Compound & Symmetry & Case & expt. & Functional & Remark & top zone-centre optical mode [1/cm] \\
\hline
half-Heusler YPdBi & - & - & - & PBEsol & without LO-TO splitting & 164 \\
Cu2SbBr & No. 166 & - & - & PET-OMat-S (machine-learned potential) & without LO-TO splitting & 165 \\
Rb2S3 & No. 36 & - & - & PBE & without LO-TO splitting & 449 \\
cubic perovskite SrTiO3 & - & +3% biaxial strain in the (001) plane & unstrained SrTiO3 (cubic perovskite, Pm-3m): highest zone-centre phonon 544 cm⁻¹ (single crystal, 300 K, infrared ellipsometry) & PBEsol & without LO-TO splitting & 534 \\
ordered Sn0.5Ge0.5C6 & No. 160 & - & - & GFN1-xTB (tight binding) & without LO-TO splitting & 1235 \\
AlBN2 & No. 187 & - & - & PBE+D3(BJ) & without LO-TO splitting & 1232 \\
Cr6SiAs & Pm-3 & - & - & MACE-MPA-0 (machine-learned potential) & without LO-TO splitting & 322 \\
Sn2GeSiO8 & Cmmm & -0.5% biaxial strain in the (010) plane & - & PBEsol & without LO-TO splitting & 812 \\
P-AuBr & - & +1.6% biaxial strain in the (001) plane, other dimensions held & - & PBE+D3(BJ) & without LO-TO splitting & 238 \\
YScIn2N4 & No. 139 & - & - & SevenNet-l3i5 (machine-learned potential) & without LO-TO splitting & 468 \\
RuCuAl2 & No. 123 & - & - & PBEsol & without LO-TO splitting & 360 \\
PtNi5Al2 & No. 166 & - & - & PET-OMat-S (machine-learned potential) & without LO-TO splitting & 305 \\